Simulation summary

Al3Rh2Ti (#123) / mBEEF / calculated E_gap 0.0 eV
ZnGePAs (R3m) / HISS / atomic volume 21 Å³ per atom
Ba3Pt3AlZn2In3 (Cm) / HSE06 / atomic volume 27 Å³ per atom
PdNiGa2 (P4/mmm) / PET-OMat-S (machine-learned potential) / formation enthalpy -0.4 eV/atom
Tl3La3Se2STe3 (#8) / LDA / calculated minimum direct energy gap 1.349 eV
Ag2CuCoBa4N2 (#139) / BEEF-vdW / atomic volume 25 Å³ per atom
CsGeSe3 (#2), on the lattice of CsSnSe3 / DSH / calculated E_gap 2.5 eV
Hf2ScB6 (#191) / mBEEF / calculated E_gap 0.0 eV
CrV3 (#123) / HISS / lowest zone-center optical phonon frequency (negative if imaginary) 149.0 cm^-1
cristobalite-type boron arsenate, +1.2% biaxial strain in the (110) plane / LDA / energy relative to the unstrained structure 1.198 meV per atom / mean in-plane normal stress in the tension-positive convention 1.486 GPa
Sr3PCl3 (#221) / RPA@r2SCAN / formation enthalpy -2.3 eV/atom
ScF3 (Pm-3m) / r2SCAN+D3(BJ) (remark: without LO-TO splitting) / top zone-centre optical mode 475 cm^-1; vs experiment: highest zone-centre phonon = 520 cm⁻¹ (powder, infrared absorption band)
AlInScN3 (#156), -2.25% uniaxial strain along [1-100] / r2SCAN / energy relative to the unstrained structure 6.360 meV per atom / σ_uniaxial (tensile > 0) -8.337 GPa
yttrium oxyorthogermanate (Y2GeO5) (#36), +2% biaxial strain in the (001) plane, other dimensions held / HSE06 / calculated minimum direct energy gap 4.013 eV
ordered KMg0.5Zn0.5AuSe2 (#21) / r2SCAN / formation enthalpy -1.0 eV/atom
PtCoSi4 (#123) / r2SCAN / calculated E_gap 0.0 eV
MgSbS2Cl (#12) / SCAN / hole conductivity effective mass (directional harmonic mean) 1.842 m_0
TiMnRhSi (F-43m) / HISS / single-crystal elastic constant C44 169.1 GPa / Poisson's ratio (Voigt–Reuss–Hill average) 0.228 / isotropic aggregate VP 7.756 km s⁻¹ / polycrystalline transverse sound velocity 4.602 km s⁻¹ / Debye temperature from elastic wave velocities 656.0 K
Mg2BaH6 (#123) / r2SCAN / lowest zone-center optical phonon frequency (negative if imaginary) 146.9 cm^-1
Ta2Mg2O7 (#227) / HSE06 / calculated E_gap 4.5 eV
Na3Cu2AuC6 (C2/m) / SOGGA11 / K0 33 GPa
PbCsSbBr6 (#149) / PBEsol+D3(BJ) / ε∞ (isotropic average) 3.599 / directionally averaged long-wavelength refractive index 1.897 / signed birefringence (nε − nω) -0.250
Rh2Re (#63), -2% biaxial strain in the (010) plane / r2SCAN+SOC / calculated E_gap 0.0 eV
Mn2BaPAs (#107) / HSE06 (remark: doubtful: it relaxed to a cell whose proportions differ from the given one's by over 8%) / polycrystalline transverse sound velocity 2.204 km s⁻¹ / Debye temperature from elastic wave velocities 252.9 K